Simulation summary

DFT-r2SCAN run on Au2SiP2 (Cmcm) (remark: without LO-TO splitting) finished: maximum zone-center phonon frequency (no LO-TO splitting) = 569 1/cm
PET-OMat-S (machine-learned potential) run on cadmium gallium sulfide (CdGa2S4) (Fd-3m) (remark: without LO-TO splitting) finished: maximum zone-center phonon frequency (no LO-TO splitting) = 371 1/cm [experimental value: CdGa2S4 (I-4): highest zone-centre phonon = 363 cm⁻¹ (single crystal, room-temperature Raman)]
DFT-r2SCAN run on Cd2HgS2Se (Cm) (remark: without LO-TO splitting) finished: maximum zone-center phonon frequency (no LO-TO splitting) = 282 1/cm
PBE+D3(BJ) run on ordered AlTe0.5Se0.25S0.25 (P3m1), biaxial ε∥ = -1.5%, (0001) plane (remark: without LO-TO splitting) finished: maximum zone-center phonon frequency (no LO-TO splitting) = 458 1/cm
DFT-PBEsol run on platinum nickel silicide (PtNiSi) (F-43m), under 10 GPa pressure (remark: without LO-TO splitting) finished: maximum zone-center phonon frequency (no LO-TO splitting) = 307 1/cm
MACE-MPA-0 (machine-learned potential) run on TaNb7N8 (P2/m) (remark: without LO-TO splitting) finished: maximum zone-center phonon frequency (no LO-TO splitting) = 574 1/cm
PET-OMat-S (machine-learned potential) run on NiAl5 (C2/m) (remark: without LO-TO splitting) finished: maximum zone-center phonon frequency (no LO-TO splitting) = 385 1/cm
MACE-MPA-0 (machine-learned potential) run on pyrite-type PtSb2 (Pa-3) (remark: without LO-TO splitting) finished: maximum zone-center phonon frequency (no LO-TO splitting) = 177 1/cm [experimental value: highest zone-centre phonon = 202 cm⁻¹ (single crystal, 295 K, far-infrared reflectivity)]
PET-OMat-S (machine-learned potential) run on Ti3Co3GeSi2 (P-6) (remark: without LO-TO splitting) finished: maximum zone-center phonon frequency (no LO-TO splitting) = 408 1/cm
DFT-PBE run on Ga3AsSb2 (Imm2), under uniaxial strain of -1.6% in the [100] direction (remark: without LO-TO splitting) finished: maximum zone-center phonon frequency (no LO-TO splitting) = 240 1/cm
PET-MAD-S 1.6 (machine-learned potential) run on B2CS (R3m) (remark: without LO-TO splitting) finished: maximum zone-center phonon frequency (no LO-TO splitting) = 1058 1/cm
DFT-r2SCAN run on half-Heusler LuPtSb (F-43m) (remark: without LO-TO splitting) finished: maximum zone-center phonon frequency (no LO-TO splitting) = 147 1/cm
MACE-MPA-0 (machine-learned potential) run on hafnium cobalt platinum boride (Hf2Co3Pt3B2) (P4mm) (remark: without LO-TO splitting) finished: maximum zone-center phonon frequency (no LO-TO splitting) = 627 1/cm
LAK run on zinc-blende TaC (remark: without LO-TO splitting) finished: maximum zone-center phonon frequency (no LO-TO splitting) = 615 1/cm
DFT-r2SCAN run on B2 ZrRu (Pm-3m), +2.4% biaxial strain in the (001) plane (remark: without LO-TO splitting) finished: maximum zone-center phonon frequency (no LO-TO splitting) = 174 1/cm
DFT-PBEsol run on hafnium telluride (HfTe2), nanosheet (remark: without LO-TO splitting) finished: maximum zone-center phonon frequency (no LO-TO splitting) = 184 1/cm